First-principles data

Task: estimate the MACE-MPA-0 (machine-learned potential) result for intermetallic SmNiFeSn2 (I-4m2).
Answer: volume per atom 20.6 Å³/atom

In the lab, WN (P-6m2) shows a volume of 10.23 Å³/atom (diffraction).
Task: estimate the SevenNet-0 (machine-learned potential) result for WN (tungsten nitride) (P63/mmc).
Answer: volume per atom 10.3 Å³/atom

Task: estimate the SevenNet-l3i5 (machine-learned potential) result for HfZr2O6 (P-3m1) (at 2 GPa).
Answer: volume per atom 11.1 Å³/atom

Experiment gives AlSb (F-43m) a volume of 28.86 Å³/atom (diffraction).
Q: What does DFT-PBEsol give for AlSb (aluminum antimonide)?
A: The volume per atom is 29.2 Å³/atom.

Q: What does DFT-PBEsol give for Mo2SiGe3 (Pm) (at 10 GPa)?
A: The volume per atom is 14.4 Å³/atom.

When Na (Im-3m) is measured, the volume is 37.71 Å³/atom (5 K, diffraction).
Task: estimate the PET-OMAD-S (machine-learned potential) result for Na (Im-3m).
Answer: volume per atom 36.2 Å³/atom

Q: What does DFT-r2SCAN give for Pd4SiGe3 (P21/m) (at 6 GPa)?
A: The volume per atom is 15.2 Å³/atom.

Q: What does DFT-PBEsol give for Ga2B3N3As2 (Cm)?
A: The volume per atom is 11.1 Å³/atom.

Q: What does DFT-PBE give for TiGeO4 (Cmmm)?
A: The volume per atom is 10.3 Å³/atom.

Q: What does Tersoff (force field) give for GeSi3 (P2/m) (ε_biax = +1.6% in the (001) plane)?
A: The volume per atom is 21.1 Å³/atom.

Q: What does PBE+U give for Co5CdO8 (cobalt cadmium oxide) (F-43m)?
A: The volume per atom is 10.2 Å³/atom.

Q: What does PBE+D3(BJ) give for NbPI (P3m1)?
A: The volume per atom is 21.8 Å³/atom.

Q: What does PET-MAD-S 1.6 (machine-learned potential) give for Cd4SnSiO8 (I-4) (uniaxially strained by -1.5% along [001])?
A: The volume per atom is 14.7 Å³/atom.

Q: What does PBE+D3(BJ) give for InB5P6 (Amm2)?
A: The volume per atom is 16.9 Å³/atom.

Task: estimate the PET-OMat-S (machine-learned potential) result for Cu3SnO (P-4m2).
Answer: volume per atom 14.9 Å³/atom

Task: estimate the DFT (LDA) result for PbCaZr2O6 (lead calcium zirconium oxide) (P4/mmm).
Answer: volume per atom 13.6 Å³/atom